Within r²SCAN, AgBiS₂ (silver bismuth disulfide) (P4mm, No. 99) is found to have a ΔHf of -0.25 eV atom⁻¹. When AgBiS2 (phase not stated) is measured, the formation enthalpy is -118.6 kJ/mol, or -0.3073 eV/atom (298 K, EMF). Al4NP2As (P3m1) was studied in HSE06, where its calculated smallest valence-to-conduction band gap at the same k-point equals 0.510 eV. ordered PbCdSe₀.₅Te₁.₅ (Pmm2, No. 25) was studied in PET-MAD-S 1.6 (machine-learned potential), where its ΔHf equals -0.50 eV atom⁻¹. K2HgSiTe4 (I-42m) (+1.5% uniaxial strain along [001]) was studied in HSE06, where its calculated smallest valence-to-conduction band gap at the same k-point equals 1.704 eV, its elastic strain energy equals 1.152 meV per atom and its σ (uniaxial, tension positive) equals 0.752 GPa. Within HISS, Mo₂NbW₅ (I4/mmm, No. 139) is found to have a calculated bandgap energy of 0.00 eV. Within HSE06+D3, ClHSTi (R3m, No. 160) (-0.8% biaxial strain in the (0001) plane) is found to have a strain along the (0001) plane normal of 0.199 %. Ag₂RbSe₂Tl (P3̄m1, No. 164) (P-3m1 order with 62% unlike pairs) was studied in PBEsol, where its ΔHf equals -0.43 eV atom⁻¹. SnTe₄Zr (Cmc2₁, No. 36) (+1.5% uniaxial strain along [010]) was studied in HSE06+D3, where its calculated smallest valence-to-conduction band gap at the same k-point equals 0.841 eV. Co₂FeRh (Pnma, No. 62) was studied in HSE06 (remark: doubtful: it relaxed to a cell whose proportions differ from the given one's by over 8%), where its volume equals 12.9 A^3/atom. Within PBEsol, Co₃Ni₂Ru₂ (R3m, No. 160) (remark: not the ground state) is found to have a mean density of states in a window of roughly ±0.2 eV centred on EF of 1.415 states/eV per atom, a spin polarisation near the Fermi level of -32.27 % and a largest local magnetic moment (spin contribution) of 1.454 Bohr magnetons. ordered Ta₀.₅Nb₀.₅I₃Br (C2, No. 5) (+1.5% uniaxial strain along [010], other dimensions held) was studied in rVV10 (remark: doubtful), where its hole effective mass (harmonic mean over directions) equals 0.823 m_0. CoIrNi (P3m1, No. 156) was studied in SevenNet-0 (machine-learned potential), where its C44 equals 64.86 GPa, its polycrystalline Poisson's ratio ν (Hill average) equals 0.372, its aggregate compressional wave velocity VP equals 5.144 km/s, its S-wave velocity of the polycrystalline material equals 2.319 km/s and its Debye temperature from elastic constants equals 336.4 K. W3VS7Te (P3m1) (spins ferromagnetic) was studied in TM, where its net magnetization equals 0.07 μB per atom. Within r²SCAN, Al₄InN₇Y₂ (R3m, No. 160) is found to have a me* of 0.29 m_0. Hf₃In (P6₃/mmc, No. 194) was studied in LAK, where its mean density of states in a window of roughly ±0.2 eV centred on EF equals 0.619 states/eV per atom. Within r²SCAN, SnPbSi4CGe5 (R3) is found to have a mean density of states in a window of roughly ±0.4 eV centred on EF of 0.148 states/eV per atom. Within SevenNet-0 (machine-learned potential), Ba₃HfP₆Zr₂ (C2/m, No. 12) is found to have a volume of 25.7 A^3/atom. Within r²SCAN, NiFe2Se4 (C2/m) (-2.25% biaxial strain in the (001) plane, other dimensions held) (remark: doubtful) is found to have a calculated bandgap energy of 0.00 eV. F₂PtSSe₅ (P1, No. 1) was studied in HSE06, where its calculated smallest valence-to-conduction band gap at the same k-point equals 1.943 eV. Within PBEsol, CdNi₅ (P6̄2m, No. 189) is found to have a mean density of states in a window of roughly ±0.2 eV centred on EF of 1.500 states/eV per atom, a spin polarisation near the Fermi level of -69.58 %, a largest local magnetic moment (spin contribution) of 0.512 Bohr magnetons, a magnetocrystalline anisotropy energy (positive for an easy axis) of 0.007 meV per atom, a Ku of 0.094 MJ/m³ and an orbital moment m_orb of the most strongly magnetic element of 0.040 Bohr magnetons. Within PBEsol, Ge₂HfO₈Sn (C2/m, No. 12) is found to have a frequency of the lowest Γ-point optical mode (negative values denote imaginary frequencies) of 90.12 cm^-1, an average high-frequency dielectric constant of 4.607 and a static refractive index n(0) averaged over directions of 2.147. Within optB88-vdW, Ba₃O₉Sn₂Zr (P4/mmm, No. 123) (at 3 GPa) is found to have a calculated smallest valence-to-conduction band gap at the same k-point of 1.958 eV. Within r²SCAN, BePRb (P6₃/mmc, No. 194) is found to have a polycrystalline shear modulus in the Voigt-Reuss-Hill approximation of 35.61 GPa, a Hill-averaged Young's modulus of 85.18 GPa, a C11 of 126.3 GPa, a C12 of 27.55 GPa and a C13 of 8.53 GPa. Within HSE06, Ba₂MnWO₆ (barium manganese tungstate) (I4/mmm, No. 139) (remark: not the ground state) is found to have a calculated bandgap energy of 2.62 eV. Within HSE06, As₃H₄MnNS₆ (R3, No. 146) (+2.25% biaxial strain in the (0001) plane) is found to have a cell parameter a of 9.490 Å, a c of 11.22 Å, a density of 2.791 g/cm³, a mean nearest-neighbour (NN) spacing of 1.847 Å, a shortest As nearest-neighbour distance of 2.181 Å and a d_max from As to its first coordination shell of 2.324 Å. In the lab, unstrained As3H4MnNS6 (R3) shows a = 9.187, c = 10.854 Å (93 K, diffraction). Within PBEsol, ordered Ga₀.₄In₀.₆N (C2/m, No. 12) is found to have a volume of 11.3 A^3/atom. Within PBEsol, Al6W5Ru (Immm) is found to have a calculated bandgap energy of 0.00 eV. ordered WS₁.₅Se₀.₅ (R3m, No. 160) (R3m order with 5% unlike pairs) was studied in HISS+SOC (remark: doubtful: it includes the strain energy of another functional's geometry), where its configurational energy relative to the ordered R3m structure containing 20% unlike pairs equals -0.061 meV per atom. BaHfS₃ (barium hafnium sulfide) (R3̄, No. 148) was studied in TASK (remark: doubtful), where its hole effective mass (harmonic mean over directions) equals 0.865 m_0. Within PBEsol, CrN (chromium mononitride) (P6₃/mmc, No. 194) (-3% uniaxial strain along [1-100]) is found to have a volume of 7.7 A^3/atom. When unstrained CrN (Fm-3m) is measured, the volume is 8.92 Å³/atom (diffraction). Within r²SCAN, KSScSe (R3m, No. 160) is found to have a hole effective mass (harmonic mean over directions) of 0.473 m_0, a polycrystalline shear modulus in the Voigt-Reuss-Hill approximation of 31.67 GPa, a Hill-averaged Young's modulus of 78.24 GPa, a C11 of 97.49 GPa and a C12 of 27.22 GPa. Co₄GePtSi₄V₂ (I4mm, No. 107) (at 2.5 GPa) was studied in PET-OMat-S (machine-learned potential), where its volume equals 11.9 A^3/atom.